r2SCAN+rVV10 gives cubic In3GaP4 (P-43m, No. 215) a calculated bandgap energy of 1.24 eV. Experiment gives In0.75Ga0.25P (P63mc) a band gap of 1.6 eV (nanostructure, 10 K, photoluminescence assigned to band-to-band emission).
HSEsol gives CrAl15Sb12As4 (R3m) a calculated bandgap energy of 0.61 eV.
HSE06 predicts that orthorhombic Zr3SnO8 (Cmmm, No. 65) has a calculated bandgap energy of 4.38 eV.
r2SCAN gives monoclinic La8P4Se3 (C2/m, No. 12) a calculated bandgap energy of 0.00 eV.
HSE06 gives triclinic Be8Al8RuSi7N24 (P1, No. 1) a calculated bandgap energy of 2.87 eV.
r2SCANh predicts that monoclinic Cd5ZnO6 (C2/m, No. 12) has a calculated bandgap energy of 0.95 eV. As measured, Cd5ZnO6 (alloy, Fm-3m) has an optical gap of 2.88 eV (film, optical absorption).
r2SCAN+rVV10 gives triclinic copper(II) thiocyanate (P-1, No. 2) a calculated bandgap energy of 0.90 eV. Experiment gives it an optical gap of 1.3 eV (give or take 0.1, at an unstated temperature, by diffuse reflectance, on a powder).
G0W0 with spin-orbit coupling gives zinc-blende GeSi a calculated bandgap energy of 1.19 eV. Measurements on Si0.5Ge0.5 (alloy, amorphous) find an optical gap of 1.43 eV (film, hydrogenated a-Si,Ge:H, about 50 at.% Ge, magnetron sputtered, Tauc plot).
DD-r2SCANH with spin-orbit coupling predicts that PbZnB2O5 (C2) has a calculated bandgap energy of 5.58 eV.
HSE06 gives monoclinic iron dititanate (C2/c, No. 15) a calculated bandgap energy of 1.77 eV.
HSE06 predicts that trigonal BiCuTe2 (P3m1, No. 156) has a calculated bandgap energy of 1.05 eV.
HSE06 gives monoclinic GaSi3C3N (Pm, No. 6) a calculated bandgap energy of 3.60 eV.
an optimally tuned hybrid with spin-orbit coupling gives Ca2Sn3O8 (C2/m) a calculated bandgap energy of 5.32 eV.
DD-r2SCANH with spin-orbit coupling gives trigonal CdZn4S5 (P3m1, No. 156) a calculated bandgap energy of 3.09 eV. Measurements on CdZn4S5 (alloy, F-43m) find a band gap of 3.25 eV (film, 190 nm, optical absorption).
r2SCAN gives monoclinic Zr5NbC5 (C2/m, No. 12) a calculated bandgap energy of 0.00 eV.
HSE06 predicts that tetragonal ZnBeGe2N4 (I-4, No. 82) has a calculated bandgap energy of 3.83 eV.